Calculated properties

GW (G0W0 from PBE) gives zincblende aluminum phosphide [F-43m, no. 216] (at 6 GPa) a calculated electronic band gap of 2.20 eV. As measured, AlP (F-43m) at ambient pressure has a band gap of 2.43 eV.
WC predicts that HfZrTiN3 [P3m1, no. 156] (+3% biaxial strain in the (0001) plane, other dimensions held) has a calculated electronic band gap of 0.00 eV.
HSE06@PBE gives ordered GaP0.875As0.125 [R3, no. 146] (+1% biaxial strain in the (0001) plane) (remark: doubtful: the step to a band edge, which was taken from another method's bands, may not hold here) a calculated electronic band gap of 0.29 eV.
DFT (r2SCAN) gives cubic BaZrO3 [Pm-3m] (started as P4mm) a calculated electronic band gap of 3.74 eV. When BaZrO3 (Pm-3m) is measured, the band gap is 5.1 eV (powder, UV-vis diffuse reflectance).
r2SCAN+rVV10 predicts that zirconium ditelluride [P-3m1, no. 164] (+2.25% biaxial strain in the (0001) plane) has a calculated electronic band gap of 0.00 eV.
DFT-PBEsol predicts that SiC3 [P-4m2, no. 115] (+4.5% biaxial strain in the (001) plane, other dimensions held) has a calculated electronic band gap of 1.49 eV.
optB88-vdW predicts that In3GaAl2N6 [P3m1] has a calculated electronic band gap of 0.32 eV.
HSE06@PBE predicts that BaFCl [P4/nmm] (+2.25% biaxial strain in the (001) plane) has a calculated electronic band gap of 6.93 eV.